We ran DFT-PBE on LaSO (#64) (+1.5% uniaxial strain along [100], other dimensions held) and found that its calculated smallest direct gap is 1.936 eV. When NiCo2P2O8 (#14) is calculated with PBE+U, the formation energy is -2.15 eV/atom. We ran DFT-PBE on Al4GaBN6 (#8) (at 6 GPa) and found that its mean electron effective mass is 0.37 m_e. We ran SevenNet-0 (machine-learned potential) on PdPtFe2 (#65) (remark: without LO-TO splitting) and found that its highest zone-center phonon frequency is 166 cm-1. When WSnS4 (#187) is calculated with LAK, the calculated smallest direct gap is 1.400 eV. When In2Sb2PAs3 (#25) is calculated with DFT-PBEsol, the formation energy is -0.02 eV/atom. When Zr3Nb3SnSb (R3) is calculated with DFT (LDA), the density of states within about 0.2 eV of the Fermi level is 1.376 states/eV per atom. We ran PBE+D3(BJ) on ReWSe4 (#187) and found that its density of states within about 0.2 eV of the Fermi level is 0.562 states/eV per atom. When AlGa2PAs2 (#156) (-1.5% biaxial strain in the (11-20) plane) is calculated with SCAN, the mean electron effective mass is 0.35 m_e. We ran DFT-r2SCAN on ScMnBC (P4mm) and found that its calculated band gap is 0.00 eV. When MgTlH3 (Pm-3m) (+1% biaxial strain in the (110) plane) is calculated with DFT-PBE, the static dielectric constant is 103.8. We ran revPBE+U on Zn2SnMgO4 (#12) and found that its calculated band gap is 1.03 eV. When Sn2Cu3Ag3 (#25) is calculated with PET-OMAD-S (machine-learned potential) (remark: without LO-TO splitting), the highest zone-center phonon frequency is 190 cm-1. We ran DFT-r2SCAN on Cr2FeSe4 (#12) and found that its density of states within about 0.2 eV of the Fermi level is 0.801 states/eV per atom. We ran DFT (LDA) on MoW2O9 (#123) and found that its density of states within about 0.4 eV of the Fermi level is 0.117 states/eV per atom. When hcp Fe (P63/mmc) is calculated with DFT-r2SCAN, the density of states within about 0.2 eV of the Fermi level is 1.151 states/eV per atom and the mean Fermi velocity is 3.842 10⁵ m/s. We ran DFT-PBEsol on ordered Ge0.5Si0.5O2 (#31) (+4.5% shear strain between [001] and [100]) and found that its lowest optical phonon at the zone centre (negative if imaginary) is 176.8 cm⁻¹. When lanthanum platinum bismuthide (#216) (on the lattice of DyPtBi) is calculated with DFT-PBE (remark: doubtful: so small a gap may close between the k-points), the calculated band gap is 0.05 eV. We ran DFT (LDA) on Ni2PdPt (#99) and found that its density of states within about 0.2 eV of the Fermi level is 1.604 states/eV per atom, its mean Fermi velocity is 2.438 10⁵ m/s, its spin polarisation near the Fermi level is -56.52 % and its largest spin moment on one atom is 0.779 μB. We ran SevenNet-l3i5 (machine-learned potential) on hafnium(III) nitride (#216) (remark: without LO-TO splitting) and found that its highest zone-center phonon frequency is 391 cm-1. We ran DFT (LDA) on Ni9Pt2Co (P4/mmm) (remark: doubtful: it includes the strain energy of another functional's geometry) and found that its formation energy is 0.02 eV/atom. When Pd3Pt3CoMn (#115) (-3.6% uniaxial strain along [001], other dimensions held) is calculated with DFT-PBE, the density of states within about 0.2 eV of the Fermi level is 1.153 states/eV per atom, the spin polarisation near the Fermi level is -25.74 %, the largest spin moment on one atom is 3.779 μB, the energy relative to the unstrained cell is 16.21 meV/atom and the uniaxial stress, positive in tension is -10.04 GPa. When Ni2IrCoSi8 (#166) (-1% uniaxial strain along [0001]) is calculated with DFT-PBEsol, the mean transverse strain is 0.280 %. We ran EAM (force field) on metallic silver (at 7.5 GPa) and found that its volume is 16.1 Å³/atom. Experiment gives Ag (Fm-3m) at ambient pressure a volume of 17.06 Å³/atom (diffraction).